Computed values

r2SCAN+rVV10 run on MgRu3Sb3 in P-4 finished: formation enthalpy = -0.1 eV/atom
r²SCAN run on YFeGeSi in Cmcm, (150) surface finished: surface formation energy = 1.0 J/m^2
r²SCAN run on MgTiNb2 intermetallic in No. 194 (remark: the magnetic order is undecided) finished: net magnetic moment μ = 0.0 μB per atom
HSE06 run on Ag6O(SeO4)2 in No. 225 finished: cell volume per atom = 15 Å³ per atom
r²SCAN run on CoPd2Au2 intermetallic in No. 139, (001) facet finished: surface formation energy = 1.0 J/m^2
r2SCAN+rVV10 run on YCuAu2 intermetallic in No. 59, (211) facet finished: work function Φ = 3.9 eV
HSE06 run on RbBaLuSeO6 in F-43m finished: computed E_g^dir = 3.47 eV
r²SCAN run on DyMnSi in Pnma finished: volumetric mass density = 7.17 g/cm^3, formation energy with respect to competing phases = -4 meV per atom, Fermi-level density of states = 0.73 per eV per atom
r2SCAN+rVV10 run on PtS in P42/mmc finished: cell volume per atom = 18 Å³ per atom; vs experiment: volume 18.36 Å³/atom (diffraction)
r²SCAN run on vanadium ruthenium boride VRu2B in No. 2 finished: net magnetic moment μ = 0.0 μB per atom
HSE06 run on NiSi(BO3)2 in No. 148 finished: cell volume per atom = 8 Å³ per atom
HSE06 run on Ruddlesden-Popper SrLa2Al2O7 finished: Young's modulus E from the HSE06 hybrid functional = 250 GPa, HSE06 shear modulus G = 99 GPa, bulk modulus = 177 GPa; vs experiment: shear modulus 100 GPa, bulk modulus 137 GPa
HSE06 run on ThAgSbO in No. 129 finished: computed E_g^dir = 0.33 eV
r²SCAN run on ScFe4Si2 in Pnnm, (130) surface finished: surface formation energy = 2.1 J/m^2
r²SCAN run on Mn3IrAl intermetallic in No. 19, (102) facet finished: work function Φ = 3.9 eV
r²SCAN run on hafnium titanium boride Hf5Ti2B2 in No. 31 finished: computed E_g = 0.0 eV